Ti2Si3C5 in P3m1 | SevenNet-0 (machine-learned potential) | compression modulus 211 GPa
CuAu-I-type MnPd, strained +1.8% in shear between [100] and [001] | DFT-PBE (remark: doubtful: the run may have ended in a false, metastable or unconverged electronic or spin state) | DOS within ~0.4 eV of E_F 0.477 states/eV per atom
SnSiO4 in F-43m | LAK | average volume per atom 22.4 Å³ per atom
8H-silicon carbide in P6_3mc, biaxially strained by +3% in the (0001) plane | Tersoff (force field) | strain energy per atom 32.35 meV per atom | direction-averaged in-plane stress σ_ip (positive for tension) 15.77 GPa
B2 ruthenium aluminide in Pm-3m, under uniaxial strain of +1.2% in the [110] direction | DFT (r2SCAN) | average volume per atom 13.3 Å³ per atom; vs experiment: unstrained RuAl (Pm-3m): volume 13.39 Å³/atom (diffraction)
hexagonal indium nitride, biaxially strained by +2% in the (0001) plane | GFN1-xTB (tight binding) | average volume per atom 17.8 Å³ per atom; vs experiment: unstrained InN (P63mc): volume 15.39 Å³/atom (diffraction)
InGa2N2As in P3m1, biaxially strained by -3% in the (11-20) plane | DFT-PBEsol | unit-cell edge length a 3.491 Å | cell length c 8.674 Å | volumetric mass density 6.307 g/cm^3 | ⟨d_NN⟩ 2.057 Å | minimum first-shell distance around In 2.141 Å | first-shell In bond distance (max.) 2.157 Å
Ni9Sn2Sb in I4/mmm, +3% uniaxial strain along [100], other dimensions held | DFT-PBE | strain energy per atom 7.624 meV per atom | σ_uniaxial (tensile > 0) 6.219 GPa
ZrTaMn in Imma, biaxially strained by -3% in the (010) plane | DFT-PBE | average volume per atom 16.8 Å³ per atom
ordered Cd0.5Mg0.5S0.5Te0.5 in P3m1 | DFT-PBE | theoretical E_g (direct) 0.695 eV
Li2Ag3 in I4/mmm | MACE-MPA-0 (machine-learned potential) | formation enthalpy -0.19 eV per atom
ordered Ge0.375Si0.625 in P3m1, -1.5% biaxial (0001) strain at constant perpendicular cell length | PET-MAD-S 1.6 (machine-learned potential) | strain energy per atom 6.476 meV per atom | direction-averaged in-plane stress σ_ip (positive for tension) -3.385 GPa
NdLa in R-3m, biaxially strained by -1.5% in the (0001) plane | DFT-PBEsol | total magnetic moment per atom 2.01 μ_B/atom
ordered Hf1.5Zr1.5GeO8 in C2 | DFT-PBE (remark: doubtful) | electron band mass 1.35 m₀
Ta5HfC6 in P-3m1 | PET-MAD-S 1.6 (machine-learned potential) | formation enthalpy -0.81 eV per atom
MgZnPI, two-dimensional crystal, uniaxial strain of +2% in the sheet plane, transverse to the shortest primitive vector | DFT (LDA) | lowest Γ-point phonon frequency excluding acoustic modes (imaginary reported as negative) 27.03 1/cm